DFT results

Within r2SCAN+D4, Br2STb2 (R-3m) is found to have a volume of 26.5 Å³/atom.

AgInW2O8 (silver indium tungstate) (P2/c) was studied in r²SCAN, where its volume equals 12.6 Å³/atom. When AgInW2O8 (P2/c) is measured, the volume is 12.95 Å³/atom (diffraction).

Within r2SCAN+rVV10, AlTa2O6 (P42/mnm) is found to have a volume of 10.6 Å³/atom.

Within r2SCAN+rVV10, CdS4Zn3 (P-43m) is found to have a volume of 20.7 Å³/atom.

Within r²SCAN, Ag2CaZn9 (I41/amd) is found to have a volume of 16.3 Å³/atom.

ErPPd (Pnma) was studied in r²SCAN, where its volume equals 17.4 Å³/atom.

thortveitite-type Mn2P2O7 (C2/m) was studied in r2SCAN+U, where its volume equals 11.5 Å³/atom. Experiment gives it a volume of 11.45 Å³/atom (diffraction).

Within PBEsol, Si3Y (I4/mmm) is found to have a volume of 17.1 Å³/atom.

AuLa4Rh3 (Pmm2) was studied in r²SCAN, where its volume equals 24.6 Å³/atom.

AlCa2Pd3 (R-3m) was studied in PBEsol, where its volume equals 18.4 Å³/atom.

Within r²SCAN, C3NTi4 (R-3m) is found to have a volume of 10.0 Å³/atom.

Ce2Ga3Ni4 (C2/m) was studied in r²SCAN, where its volume equals 16.9 Å³/atom.

Within r²SCAN, O9Ti3Y2 (Pnma) is found to have a volume of 11.7 Å³/atom.

C7Nb4U4 (R3m) (NSP calculation) was studied in r²SCAN, where its volume equals 13.5 Å³/atom.

Within r2SCAN+rVV10, wurtzite ZnS (P63mc) is found to have a volume of 19.4 Å³/atom. Measurements on it find a volume of 19.81 Å³/atom (diffraction).

Within r²SCAN, Mg5MnRh6 (Cmmm) is found to have a volume of 14.5 Å³/atom.

Within r²SCAN, B36Sc17Sr (R-3m) is found to have a volume of 10.3 Å³/atom.

Within SCAN, Ag2Sr3 (P4/mbm) is found to have a volume of 33.5 Å³/atom. In the lab, Ag2Sr3 (R-3) shows a volume of 35.54 Å³/atom (diffraction).

Cu64F (F-43m) (NSP calculation) was studied in r²SCAN, where its volume equals 11.5 Å³/atom.

Ge2MnSe4 (R-3m) was studied in r2SCAN+U+rVV10, where its volume equals 21.8 Å³/atom.

In3Se2S2 (R-3m) was studied in r2SCAN+rVV10, where its volume equals 23.7 Å³/atom.

Within r2SCAN+rVV10, BiCdSb (P1) is found to have a volume of 28.9 Å³/atom.

Within r2SCANh, Cd8Mg8O15Te (P1) is found to have a volume of 12.1 Å³/atom.

Within r2SCAN+rVV10, B1 neodymium antimonide is found to have a volume of 32.3 Å³/atom. Measurements on it find a volume of 31.54 Å³/atom (diffraction).

AgGa3Y2 (P3m1) was studied in r²SCAN, where its volume equals 20.9 Å³/atom.

Within r²SCAN, HgMg2 (Pnma) is found to have a volume of 20.8 Å³/atom. When HgMg2 (Pnma) is measured, the volume is 21.05 Å³/atom (diffraction).

NY5 (R-3m) was studied in r²SCAN, where its volume equals 27.2 Å³/atom.

Within r2SCAN+rVV10, Hf5Ga3 (P63/mcm) is found to have a volume of 19.3 Å³/atom. Measurements on it find a volume of 19.48 Å³/atom (diffraction).

Within r²SCAN, Bi3LuO6 (R-3) is found to have a volume of 16.9 Å³/atom.

Dy2Ir2Be (C2/c) was studied in r²SCAN, where its volume equals 18.7 Å³/atom.

Ba8Ca7CdF56Mo8 (P1) was studied in r2SCAN+U, where its volume equals 15.1 Å³/atom.

Ca8NNb8O24 (Pm) (NSP calculation) was studied in r²SCAN, where its volume equals 12.0 Å³/atom.